Simulation summary

* CaSbBr (Fmmm): PBE cell parameter a 6.954 Å, lattice parameter b 8.991 Å, unit cell dimension c 11.51 Å, calculated density 4.463 g/cc, average nearest-neighbor distance ⟨dNN⟩ 2.939 Å
* CdCr₂S₄ thiospinel, ferromagnetic order: PBEsol cell parameter a 10.15 Å, calculated density 4.380 g/cc, average nearest-neighbor distance ⟨dNN⟩ 2.400 Å [measured: CdCr2S4 (cubic spinel, Fd-3m): a = 10.247 Å (300 K, X-ray diffraction); CdCr2S4 (spinel, Fd-3m): density 4.259 g/cm³ (theoretical density of fully dense material)]
* B2 MgLa: PBE cell parameter a 3.961 Å, calculated density 4.360 g/cc, average nearest-neighbor distance ⟨dNN⟩ 3.431 Å, distance from magnesium to the closest atom in its first coordination shell 3.431 Å, maximum distance from Mg to its first-shell neighbors 3.431 Å [measured: a = 3.965 Å (CsCl type, 298 K)]
* NaAgH₂O₂ (P2₁2₁2), +2% axial strain in the [100] direction: PBEsol cell parameter a 6.522 Å, lattice parameter b 6.706 Å, unit cell dimension c 2.942 Å, calculated density 4.255 g/cc, average nearest-neighbor distance ⟨dNN⟩ 1.391 Å, distance from sodium to the closest atom in its first coordination shell 2.302 Å
* GaBN2 (P-6m2): r²SCAN+rVV10 cell parameter a 2.930 Å, unit cell dimension c 6.400 Å, calculated density 3.789 g/cc, average nearest-neighbor distance ⟨dNN⟩ 1.691 Å
* Ni₆GaBi (Pmm2): PBE cell parameter a 4.228 Å, lattice parameter b 5.353 Å, unit cell dimension c 4.507 Å, calculated density 10.27 g/cc, average nearest-neighbor distance ⟨dNN⟩ 2.537 Å, distance from nickel to the closest atom in its first coordination shell 2.483 Å
* Pb2SSe (R-3m), at 0.5 GPa: PBEsol cell parameter a 4.232 Å, unit cell dimension c 20.72 Å, calculated density 8.143 g/cc, average nearest-neighbor distance ⟨dNN⟩ 2.973 Å, average distance from the Pb site to its 6 nearest neighbors 2.993 Å
* Fe₁₂As₃P₄ (P-6): PBE cell parameter a 8.527 Å, unit cell dimension c 3.514 Å
* IrTe2 (Pa-3), +1.5% uniaxial strain along [111]: PBE cell parameter a 6.554 Å, calculated density 10.56 g/cc, average nearest-neighbor distance ⟨dNN⟩ 2.695 Å, distance from iridium to the closest atom in its first coordination shell 2.688 Å, maximum distance from Ir to its first-shell neighbors 2.719 Å, mean strain normal to the load axis -0.460 % [measured: unstrained IrTe2 (P-3m1): density 10.3 g/cm³ (X-ray density); unstrained IrTe2 (Pa-3): a = 6.432 Å (powder)]
* WMo₅C₆ (Amm2), -1% axial strain in the [001] direction: PBEsol cell parameter a 5.629 Å, lattice parameter b 2.908 Å, unit cell dimension c 14.88 Å, calculated density 10.03 g/cc, average nearest-neighbor distance ⟨dNN⟩ 2.175 Å, distance from molybdenum to the closest atom in its first coordination shell 2.174 Å
* CdHg₄Te₅ (I-4m2): PBE cell parameter a 4.718 Å, unit cell dimension c 33.04 Å, calculated density 7.011 g/cc, average nearest-neighbor distance ⟨dNN⟩ 2.878 Å
* alpha-NaS (P-62m), +2% equibiaxial strain in (0001): PBE cell parameter a 7.824 Å, unit cell dimension c 5.351 Å, calculated density 1.933 g/cc, average nearest-neighbor distance ⟨dNN⟩ 2.545 Å, distance from sodium to the closest atom in its first coordination shell 2.903 Å, maximum distance from Na to its first-shell neighbors 2.991 Å [measured: unstrained NaS (α, Na2O2 type, P-62m): density 2.01 g/cm³; unstrained NaS (P-62m): a = 7.629, c = 5.394 Å (X-ray rotation and powder photographs)]
* TiV₂ (Fd-3m), +0.75% axial strain in the [111] direction: r2SCAN cell parameter a 7.091 Å, calculated density 5.580 g/cc, average nearest-neighbor distance ⟨dNN⟩ 2.644 Å, distance from titanium to the closest atom in its first coordination shell 2.929 Å, maximum distance from Ti to its first-shell neighbors 3.101 Å, mean strain normal to the load axis -0.422 %
* ScLuAl2O6 (P-3m1): PBE cell parameter a 3.316 Å, unit cell dimension c 11.57 Å, calculated density 5.574 g/cc, average nearest-neighbor distance ⟨dNN⟩ 1.935 Å
* Cs2Mn4Zn2O7 (P42/mnm): PBE+U cell parameter a 11.41 Å, unit cell dimension c 3.603 Å
* MgCdZnO₃ (Cm): PBEsol cell parameter a 11.10 Å, lattice parameter b 3.322 Å, unit cell dimension c 4.722 Å, calculated density 5.264 g/cc, average nearest-neighbor distance ⟨dNN⟩ 2.006 Å, angle β between the conventional lattice vectors a and c 115.1 °
* MgHf₂Zr (Pmm2): PBEsol cell parameter a 3.094 Å, lattice parameter b 15.20 Å, unit cell dimension c 5.474 Å, calculated density 9.144 g/cc, average nearest-neighbor distance ⟨dNN⟩ 3.068 Å
* RbO₄I (F-43m): PBE cell parameter a 8.548 Å, calculated density 2.939 g/cc, average nearest-neighbor distance ⟨dNN⟩ 2.118 Å [measured: RbO4I (tetragonal H0_4, I41/a): density 3.918 g/cm³]
* RuRhCo₈ (P3m1): PBE cell parameter a 2.571 Å, unit cell dimension c 20.27 Å, calculated density 9.667 g/cc, average nearest-neighbor distance ⟨dNN⟩ 2.491 Å, distance from rhodium to the closest atom in its first coordination shell 2.571 Å, maximum distance from Rh to its first-shell neighbors 2.609 Å
* YScGaN₃ (P3m1), -3% equibiaxial strain in (0001): PBE cell parameter a 3.170 Å, unit cell dimension c 7.892 Å, calculated density 5.939 g/cc, average nearest-neighbor distance ⟨dNN⟩ 2.227 Å, distance from yttrium to the closest atom in its first coordination shell 2.340 Å, maximum distance from Y to its first-shell neighbors 2.343 Å
* LaSb₂ (Cmce), +2.4% equibiaxial strain in (001): PBEsol cell parameter a 6.474 Å, lattice parameter b 6.354 Å, unit cell dimension c 17.52 Å, calculated density 7.047 g/cc, average nearest-neighbor distance ⟨dNN⟩ 3.098 Å, distance from antimony to the closest atom in its first coordination shell 2.889 Å [measured: LaSb2 (Cmce): a = 4.42, c = 18.56 Å (diffraction, on the paper's own axes)]
* SnS2O6 (Pa-3): PBE cell parameter a 8.114 Å, calculated density 3.467 g/cc, average nearest-neighbor distance ⟨dNN⟩ 1.623 Å
* W₃MoGeSi₇ (I4mm): PBE cell parameter a 4.589 Å, unit cell dimension c 15.84 Å, calculated density 9.125 g/cc, average nearest-neighbor distance ⟨dNN⟩ 2.613 Å
* InGa₂AlO₆ (R3): PBE cell parameter a 5.132 Å, unit cell dimension c 13.82 Å, calculated density 5.961 g/cc, average nearest-neighbor distance ⟨dNN⟩ 1.956 Å, distance from aluminum to the closest atom in its first coordination shell 1.933 Å, maximum distance from Al to its first-shell neighbors 1.963 Å